First-principles data

At the r²SCAN level, InGaAs2 [P3m1] shows a volume per atom of 25.6 A^3/atom.
According to rigid-ion Morse (force field), ZnSiO3 [Cm, monoclinic] (remark: doubtful: it relaxed to a cell whose proportions differ from the given one's by over 8%) has a volume per atom of 10.0 A^3/atom. When ZnSiO3 (C2/c) is measured, the volume is 11.05 Å³/atom (diffraction).
At the PBE level, wurtzite CdTe shows a volume per atom of 36.5 A^3/atom. Measurements on CdTe (F-43m) find a volume of 34.01 Å³/atom (diffraction).
According to PBEsol, Zn2SSe [R3m, rhombohedral] (at a pressure of 2 GPa) has a volume per atom of 20.2 A^3/atom.
According to PBEsol, LiMg2 [P-6m2, hexagonal] has a volume per atom of 21.4 A^3/atom.
According to r²SCAN, GeSi5 [Cm, monoclinic] ((001) biaxial strain, ε = -1.2%) has a volume per atom of 21.6 A^3/atom.
According to GFN1-xTB (tight binding), CoNb3S6 [P6_322, hexagonal] ((0001) biaxial strain, ε = -3%) has a volume per atom of 14.8 A^3/atom.
According to PET-OMat-S (machine-learned potential), LiCuZr4Sb6 [I-42m, tetragonal] (uniaxial strain ε = -3% along [110]) has a volume per atom of 22.4 A^3/atom.
According to PET-OMat-S (machine-learned potential), Ni5AuSn2 [Amm2] has a volume per atom of 13.9 A^3/atom.
According to PBE, Mn4Al11 [P-1, triclinic] has a volume per atom of 14.0 A^3/atom. Measurements on it find a volume of 14.45 Å³/atom (diffraction).
According to PBEsol, NbMo2 [P-3m1, trigonal] ((0001) biaxial strain, ε = +1.2%) has a volume per atom of 16.1 A^3/atom.
According to PBE, HfZrAs3Se [P4mm, tetragonal] has a volume per atom of 19.5 A^3/atom.
At the rev-vdW-DF2 level, Hg2SO4 [P2/c, monoclinic] ((001) biaxial strain, ε = -1%) shows a volume per atom of 16.9 A^3/atom. Experiment gives unstrained Hg2SO4 (P2/c) a volume of 16.59 Å³/atom (295 K, diffraction).
According to PBE, α-Li2O has a volume per atom of 8.3 A^3/atom. Measurements on it find a volume of 8.22 Å³/atom (diffraction).
At the LDA level, MgZn [P-6m2] (+1.5% biaxial strain in the (0001) plane) shows a volume per atom of 17.4 A^3/atom.
At the PBE level, wurtzite BeSe [P6_3mc, hexagonal] ((0001) biaxial strain, ε = +1.5%) shows a volume per atom of 17.7 A^3/atom.
At the r²SCAN level, AlIn2N3 [Cc, monoclinic] shows a volume per atom of 13.6 A^3/atom.
At the MACE-MPA-0+D3(BJ) (machine-learned potential) level, Ga2TeSe [P-3m1] shows a volume per atom of 27.0 A^3/atom.
According to r²SCAN, TiNbAlC [P-6m2] (-0.8% biaxial strain in the (0001) plane) has a volume per atom of 14.0 A^3/atom.
At the PBE level, PtTe2 [Pa-3] shows a volume per atom of 24.9 A^3/atom. As measured, PtTe2 (P-3m1) has a volume of 24.43 Å³/atom (diffraction).
At the PBE level, NiFe2 [Fm-3m, cubic] shows a volume per atom of 13.9 A^3/atom.
At the EAM (force field) level, W3Ag [P2/m, monoclinic] ((010) biaxial strain, ε = +3%) shows a volume per atom of 17.2 A^3/atom.
According to rVV10, NbMoS4 [P-6m2] has a volume per atom of 19.0 A^3/atom.
According to MACE-MPA-0 (machine-learned potential), Y2GeSiO7 [Cm, monoclinic] ((001) biaxial strain, ε = +2%) has a volume per atom of 14.2 A^3/atom.
According to PBEsol, AgTaO3 [R-3c, rhombohedral] (uniaxial strain ε = +4.5% along [1-100]) has a volume per atom of 12.0 A^3/atom. As measured, unstrained AgTaO3 (R3c) has a volume of 12.10 Å³/atom (diffraction).
According to PET-OMat-S (machine-learned potential), Nb2Ti2CN3 [Cmmm] (-0.75% uniaxial strain along [001]) has a volume per atom of 10.5 A^3/atom.
According to PET-OMat-S (machine-learned potential), TaWMo [Fmm2, orthorhombic] ((001) biaxial strain, ε = +0.8%) has a volume per atom of 16.8 A^3/atom.
According to GFN1-xTB (tight binding), GeSi3 [R3m] (at 1 GPa) has a volume per atom of 22.3 A^3/atom.
According to MACE-MPA-0 (machine-learned potential), NiAs-type MnSb [P63/mmc] has a volume per atom of 20.2 A^3/atom. In the lab, it shows a volume of 21.26 Å³/atom (diffraction).
At the LDA level, BiSbSTe2 [R3m, rhombohedral] shows a volume per atom of 28.6 A^3/atom.
According to PET-MAD-S 1.6 (machine-learned potential), Cs2O [R-3m, rhombohedral] (remark: doubtful: it relaxed to a cell whose proportions differ from the given one's by over 8%) has a volume per atom of 40.3 A^3/atom. Experiment gives it a volume of 33.10 Å³/atom (diffraction).
According to PBEsol, SrTiGeO5 [P2_1/c, monoclinic] ((001) biaxial strain, ε = +2.4%) has a volume per atom of 13.1 A^3/atom. In the lab, unstrained SrTiGeO5 (P21/c) shows a volume of 12.75 Å³/atom (diffraction).